First-principles data

Calculations on Ge2BiSbTe5 (R3m) with rev-vdW-DF2 yield a ΔH_f of -0.1 eV atom⁻¹.
Calculations on hexagonal Li8NiSb3 (P63/mcm) with PBE yield a largest on-site spin moment of 0.420 μB.
With PBE, we obtain for Ba2BiSbS6 (C2/m) (+1.5% uniaxial strain along [100]) a cell parameter a of 12.68 angstrom, a b of 7.200 angstrom, a lattice parameter c of 7.456 angstrom, a density of 4.765 g/cc, a mean nearest-neighbour (NN) spacing of 2.690 angstrom and a shortest Bi nearest-neighbour distance of 2.767 angstrom.
With r2SCAN, we obtain for tetragonal Sr2HfRuO6 (P4/mmm) a volume per atom of 13 A^3/atom.
Calculations on GaBiO2Te (I4mm) (on the lattice of ScBiO2Te) with r2SCAN yield a density of states N(E) averaged over approximately E_F ± 0.2 eV of 0.221 states/eV per atom.
With PET-MAD-S 1.6 (machine-learned potential), we obtain for tetragonal Th3Al2 (P4/mbm) ((001) in-plane biaxial strain of -1.5%) (remark: without LO-TO splitting) a highest-frequency Γ mode without LO–TO splitting of 306 cm-1.
With PBE, we obtain for SnO2 (P6222) a volume per atom of 23 A^3/atom. In experiments on SnO2 (P42/mnm), the volume is 11.97 Å³/atom (diffraction).
With PBEsol, we obtain for hexagonal ZrRuSi (P-62m) a density of states N(E) averaged over approximately E_F ± 0.2 eV of 0.454 states/eV per atom.
Calculations on orthorhombic W3MoS8 (Imm2) ((010) in-plane biaxial strain of -1%) with PBE+D3(BJ) (remark: doubtful) yield a m_e* of 0.51 m_0.
Calculations on orthorhombic GeTi2O6 (C222) with PBE (remark: without LO-TO splitting) yield a highest-frequency Γ mode without LO–TO splitting of 968 cm-1.
With HSE06, we obtain for brookite titania (Pbca) ((100) in-plane biaxial strain of +1.5%) a calculated energy band gap of 3.9 eV. Experiment gives unstrained TiO2 (brookite, Pbca) a band gap of 3.0 eV.
Calculations on orthorhombic GeSiO4 (Cmmm) ([010] axis strained uniaxially by +2%) with GW (G0W0@LDA) yield a calculated energy band gap of 5.3 eV.
Calculations on monoclinic ScSbS3 (Cm) (at p = 1 GPa) with PBE+D3(BJ) yield a cell parameter a of 12.79 angstrom, a b of 3.562 angstrom, a lattice parameter c of 8.817 angstrom, a density of 4.347 g/cc, a mean nearest-neighbour (NN) spacing of 2.537 angstrom and a S-site bond distance averaged over the first neighbor shell of 2.714 angstrom.
With PBEsol, we obtain for monoclinic MgNbMo2 (P2/m) a Mg-site bond length averaged over the 14 nearest neighbours of 2.967 angstrom.
With r²SCAN+D4, we obtain for orthorhombic Cu2AlGaO4 (Imm2) ((001) in-plane biaxial strain of -1%) a calculated minimum direct band gap of 1.984 eV.
With LDA, we obtain for Ga2S3 (Imm2) (at 6 GPa) a volume per atom of 18 A^3/atom. In experiments on Ga2S3 (Cc) at ambient pressure, the volume is 21.34 Å³/atom (294 K, diffraction).
Calculations on 2H-barium cobaltite (under biaxial strain of +2% in the (0001) plane, other dimensions fixed) with PBE+rVV10L yield a calculated energy band gap of 0.0 eV.
With PBEsol, we obtain for hexagonal barium sulphide (P63/mmc) ([1-100] axis strained uniaxially by +2.4%) a softest optical mode frequency at q = 0 (negative if unstable) of 46.09 cm-1.
With SevenNet-l3i5 (machine-learned potential), we obtain for trigonal LuInGa2O6 (P-3m1) a B_0 of 167 GPa.
Calculations on rhombohedral Li8GeO6 (R-3) with rigid-ion Morse (force field) (remark: without LO-TO splitting) yield a highest-frequency Γ mode without LO–TO splitting of 795 cm-1.
Calculations on Cu3AsS4 (Pmn21) (-1.5% biaxial strain in the (001) plane) with PET-MAD-S 1.6 (machine-learned potential) yield a volume per atom of 18 A^3/atom. Measurements on unstrained Cu3AsS4 (Pmn21) find a volume of 18.37 Å³/atom (diffraction).
With PBEsol, we obtain for NaAuF4 (I4/mcm) (+2% biaxial strain in the (110) plane) (remark: doubtful) a harmonic average of the effective mass of holes over crystal directions of 2.312 m_0.
Calculations on monoclinic tellurium (C2/m) with PBE (remark: doubtful: it relaxed to a cell whose proportions differ from the given one's by over 8%) yield a volume per atom of 33 A^3/atom. Experimentally, Te (P3121) has a volume of 33.99 Å³/atom (diffraction).
With PBE+D3(BJ), we obtain for AlGaN2 (P-6m2) a density of 3.429 g/cc, a mean nearest-neighbour (NN) spacing of 1.824 angstrom, a cell parameter a of 3.160 angstrom, a lattice parameter c of 6.987 angstrom and a Ga-site bond length averaged over the 3 nearest neighbours of 1.824 angstrom.